Calculated properties

1. monoclinic WTeSe4 (P2/m): rVV10 (remark: doubtful: the cell and its end members may not have kept one structure) mixing energy relative to TeSe2 and WSe2 in the R-3m structure 82.33 meV atom⁻¹
2. tetragonal Ba2Ag2SeTeF2 (P4mm): r2SCAN+D3(BJ)-ATM harmonic average of the effective mass of holes over crystal directions 0.602 m_e
3. SrMg2N2 (P-3m1), +2% biaxial strain in the (0001) plane: AM05 mean atomic volume 14.7 Å^3/atom
4. monoclinic KAuCdS2 (P2/c): MACE-MPA-0 (machine-learned potential) (remark: doubtful: it relaxed to a cell whose proportions differ from the given one's by over 8%) E_form -0.71 eV atom⁻¹
5. orthorhombic ordered In0.25Ga0.25Al0.5Sb (Amm2): DFT-r2SCAN calculated minimum direct band gap 0.479 eV
6. In5N3As2 (R-3m): DFT-PBEsol unit-cell edge length a 3.463 Å, lattice parameter c 47.18 Å, mass density 7.788 g/cc, mean nearest-neighbour distance 2.488 Å
7. β-ZrSi (Cmcm): SOGGA average DOS within approximately ±0.2 eV of the Fermi level 0.280 states/eV per atom, average v_F 5.031 10⁵ m/s
8. ScYSe3 (P21/m): DFT-PBEsol (remark: without LO-TO splitting) maximum zone-center phonon frequency (no LO-TO splitting) 290 cm^-1
9. cubic NaLaOsH6 (F-43m): DFT-HSE06 E_form -0.60 eV atom⁻¹
10. hexagonal TiLi2 (P6/mmm), constrained to the TiAg2 lattice: DFT-PBEsol basal-plane ρλ 14.04 10⁻¹⁶ Ω m², c-axis resistivity–mean free path product 7.584 10⁻¹⁶ Ω m²
11. monoclinic SnSi4Ge2C (Cm), -1.5% isotropic strain within the (001) plane: GFN1-xTB (tight binding) lowest Γ-point phonon frequency excluding acoustic modes (imaginary reported as negative) -46.19 cm^-1
12. Na2NiO2 (P-3m1): vdW-DF highest spin moment of any atom 1.108 Bohr magnetons
13. TeS (P1), -3% biaxial strain in the (001) plane: DFT-r2SCAN (remark: doubtful: it relaxed to a cell whose proportions differ from the given one's by over 8%) mean atomic volume 29.4 Å^3/atom
14. CsCl-type RhIn (Pm-3m): BEEF-vdW average DOS within approximately ±0.2 eV of the Fermi level 0.649 states/eV per atom, average v_F 3.913 10⁵ m/s
15. tetragonal CaAgBiO4 (I-4): DFT-PBEsol mass density 5.034 g/cc, mean nearest-neighbour distance 2.087 Å, unit-cell edge length a 5.227 Å, ⟨d⟩ from the Bi site to its 4 NNs 2.018 Å
16. rhombohedral GaSiP (R3m): DFT (LDA) calculated minimum direct band gap 1.135 eV
17. orthorhombic Sr2AlAu (Amm2): DFT-PBEsol VRH Poisson's ratio 0.350, speed of sound (longitudinal, polycrystalline) 3.015 km/s, polycrystalline transverse sound velocity 1.447 km/s, Debye temperature (elastic) 155.0 K
18. tetragonal LaSn2 (I41/amd): DFT-PBEsol (remark: without LO-TO splitting) maximum zone-center phonon frequency (no LO-TO splitting) 175 cm^-1
19. orthorhombic VW (Cmmm): DFT-r2SCAN electron-phonon interaction constant lambda 0.465, mean free path of electrons at 300 K 7.858 nm
20. monoclinic YAuS2 (P2/m): DFT-r2SCAN ⟨d⟩ from the Au site to its 4 NNs 2.598 Å
21. L12 NbRh3, -1% isotropic strain within the (111) plane: DFT-HSE06 mean atomic volume 14.0 Å^3/atom; vs experimental value: unstrained NbRh3 (Pm-3m): volume 14.43 Å³/atom (diffraction)
22. trigonal Mg2Al2S3Te2 (P-3m1): rVV10 incompressibility 37 GPa
23. trigonal HgZn2S2Te (P3m1): PET-MAD-S 1.6 (machine-learned potential) (remark: without LO-TO splitting) maximum zone-center phonon frequency (no LO-TO splitting) 324 cm^-1
24. MnZnCl2 (C2/m): WC (remark: doubtful: it includes the strain energy of another functional's geometry) E_form -0.46 eV atom⁻¹